First-principles data

At the PET-MAD-S 1.6 (machine-learned potential) level, trigonal NaSrGaF6 (space group P312, no. 149) shows an energy of formation of -3.42 eV per atom. At the hybrid DFT (HSE06) level, orthorhombic Hf2NbTiN2 (space group Amm2, no. 38) shows a calculated band gap of 0.00 eV. According to hybrid DFT (HSE06), CoP2O6 (space group P-31m) (on the lattice of CoAs2O6) has a net moment of 0.33 μB per atom. At the DFT-LDA level, orthorhombic La2LuZr3Ga4 (space group C222, no. 21) shows a calculated band gap of 0.00 eV. According to optB88-vdW, B19 TiPd (space group Pmma, no. 51) has a volume of 15.6 Å³ per atom. Experiment gives TiPd (Pm-3m) a volume of 16.08 Å³/atom (diffraction). At the DFT (r2SCAN) level, rhombohedral ordered AlAs0.4Sb0.6 (space group R-3m, no. 166) shows a volume of 21.3 Å³ per atom. At the DFT (PBEsol) level, monoclinic Sr2GaBiO6 (space group C2/m, no. 12) (remark: doubtful) shows a static permittivity of 24.2. At the DFT (r2SCAN) level, orthorhombic CsAuPbTe2 (space group Cmme, no. 67) shows an energy of formation of -0.63 eV per atom. According to DFT (PBEsol), tetragonal Mg2ScPd3 (space group P4/mmm, no. 123) (-1.5% uniaxial strain along [110]) (remark: without LO-TO splitting) has a top optical phonon of 303 cm⁻¹. According to HSE06+D3, trigonal LaH2I (space group P-3m1, no. 164) (+3.6% shear strain between [11-20] and [0001]) has a calculated smallest direct gap of 3.501 eV, an energy relative to the unstrained cell of 0.342 meV/atom and a shear stress of 0.154 GPa. At the DFT (r2SCAN) level, Nb2MoAl (space group Ama2) (on the lattice of W2MoAl) (remark: doubtful) shows an electron-phonon coupling constant λ of 1.335 and an electrons' mean free path at 300 K of 1.231 nm. According to rVV10, 1T-CrSe2 has a lowest optical phonon at the zone centre (negative if imaginary) of 135.9 cm⁻¹.